Simulation summary

HSE06 predicts that a sheet of CdCl2-type CoCl2 in R-3m (2 layers) (remark: doubtful: the differences between the cells may be largely numerical noise or rounding) has a calculated Eg of 4.0 eV. As measured, CoCl2 (R-3m) has a band gap of 3.9 eV (film, 1 layer, scanning tunnelling spectroscopy at low temperature). PBEsol predicts that the (110) surface of CuZr2 in C2/m (9.0 Å film) has a DOS near EF (about ±0.2 eV) of 1.164 states/eV per atom. SCAN predicts that BeGeAs2 in R3m (remark: doubtful: it includes the strain energy of another functional's geometry) has a formation enthalpy of -0.2 eV atom⁻¹. r2SCAN predicts that a (110) slab of chalcopyrite CuGaSe2 (5.9 Å film) has a conduction band minimum below the vacuum level of 4.7 eV. As measured, CuGaSe2 (I-42d) has an electron affinity of 4 eV. PBE gives a (001) slab of C49-TiSi2 (8.9 Å film) a DOS near EF (about ±0.2 eV) of 0.368 states/eV per atom. r2SCAN predicts that a neutral O interstitial (O_i) in Hf2SnGeO8 in Immm (36-atom cell, from the pure elements) has a formation energy E_f of 1.6 eV. optB88-vdW gives Ta substituting for Nb (site 1 of 2) in Nb2WMoS8 in P3m1 (25% Ta) (remark: doubtful) a DOS near EF (about ±0.4 eV) of 0.347 states/eV per atom. PW91 gives the (111) surface of bcc Fe in Im-3m (7.3 Å film) (remark: doubtful: it includes the strain energy of another functional's geometry) a surface energy σ of 2.9 J m-2. In the lab, Fe (Im-3m) shows a mean surface energy of 2 J/m². r2SCAN gives a (100) slab of double perovskite Sr2MgWO6 in I4/m (11.1 Å film) an average distance from each atom to its closest neighbor of 2.007 Å, a distance between the top and bottom atomic planes of the slab of 10.66 Å and a shortest interatomic contact of 1.808 Å. r2SCAN gives a neutral N vacancy (V_N) (site 2 of 2) in phenacite-type Ge3N4 (28-atom cell) (remark: doubtful: the moment doesn't fit the electron count, so bands are partly filled on this k-mesh) a calculated widest DOS gap near the Fermi level EF of 1.459 eV and a calculated energy of the lowest unoccupied state relative to the highest occupied state of 0.000 eV. r²SCAN+rVV10 predicts that a (010) slab of Mg2ZnO3 in Immm (8.6 Å film) has a surface energy σ of 1.2 J m-2. HSE06 predicts that a (10-10) slab of wurtzite CdTe in P6_3mc (16.2 Å film) has a calculated Eg of 1.9 eV. In the lab, CdTe (hexagonal, P63mc) shows an optical gap of 1.41 eV (SILAR-grown polycrystalline film, 272 nm thick, grain size about 22 nm). PBE+D3 predicts that ordered InP0.6Sb0.4 in Cm (remark: doubtful: it includes the strain energy of another functional's geometry) has a formation enthalpy of -0.2 eV atom⁻¹. PBEsol predicts that Ta2MoCo9 in R3m has a volume per atom of 11 Å³ per atom. SevenNet-l3i5 (machine-learned potential) predicts that CdHgZnTe3 in Imm2 (remark: without LO-TO splitting) has a top zone-centre optical mode of 164 1/cm. PBE+U gives Pb on the Li site (Pb_Li) (site 2 of 2) in Li3PSe4 in I-42m (1 in 12) a calculated widest DOS gap near the Fermi level EF of 0.826 eV and a calculated energy of the lowest unoccupied state relative to the highest occupied state of 0.000 eV. HSEsol predicts that a (10-10) slab of ordered Mg0.5Zn0.5Se in R-3m (4.4 Å film) has an ionization energy of 5.0 eV. PBE+D3(BJ) gives trigonal Te in P3_121 a calculated energy of the lowest unoccupied state relative to the highest occupied state of 0.077 eV. PBEsol predicts that a (100) slab of Mg5Zn2O7 in C2/m (9.4 Å film) has an ionization energy of 4.7 eV. r2SCAN predicts that a (111) slab of GdPt3 in Pm-3m (9.4 Å film) has an electron work function of 4.2 eV. PET-MAD-S 1.6 (machine-learned potential) gives a (11-20) slab of ordered In0.5Al0.5N in P3m1 (5.0 Å film) a surface energy σ of 1.7 J m-2. PBE predicts that a neutral Mo-on-W antisite (next to 4 Mo and 4 W) in W3Mo5 in C2/m (32-atom cell) has a DOS near EF (about ±0.4 eV) of 0.578 states/eV per atom. PBE+D3(BJ) predicts that a neutral Te vacancy (V_Te) (site 2 of 3) in Hf4S2Se3Te3 in P3m1 (36-atom cell) has an average nearest-neighbor outward relaxation at the defect site of 0.263 Å and a largest host-atom relaxation distance of 0.305 Å. r2SCAN gives the (11-20) surface of Mg3SSe2 in P3m1 (6.2 Å film) a conduction band minimum below the vacuum level of 2.9 eV. PBEsol gives Ga on the Pb site (Ga_Pb) in tetragonal PbTiO3 in P4mm (25% Ga) a unit cell dimension a of 3.818 Å, a cell parameter along the c axis of 4.427 Å, a mean distance between the dopant and its 8 nearest neighbours of 2.552 Å and a relative change in volume per atom of 2.594 %. BLYP gives a (11-20) slab of MgSnAs2 in R3m (4.3 Å film) an ionization energy of 5.1 eV. PBEsol+U predicts that alpha-Sr2CrO4 has a magnetization M of 0.3 μ_B/atom. LDA gives a sheet of PbSnO2 in P4mm (1 layer) (remark: doubtful) an ionization energy of 4.8 eV. HSE06 predicts that a neutral Ge vacancy (V_Ge) in a sheet of GeSSe (under -1% of biaxial strain in its plane, 36-atom cell) (remark: doubtful) has a net μ_spin per cell of 2 μ_B. optB88-vdW gives a free-standing 2D crystal of SnBiSbTe4 in R3m (1 layer) (remark: doubtful: it includes the strain energy of another functional's geometry) a cleaving energy of 0.4 J m-2. HSE06@PBE predicts that a (11-20) slab of SrBiSbO6 in P312 (5.4 Å film) has a conduction band minimum below the vacuum level of 4.9 eV. LDA gives neutral antisite Si on the Ge sublattice (Si_Ge) in ordered Si0.5Ge0.5 in C2/m (under -1% of biaxial strain in the (11-20) plane ({110} on the underlying cubic axes), 36-atom cell, Si-rich) (remark: doubtful) a formation energy E_f of 0.0 eV.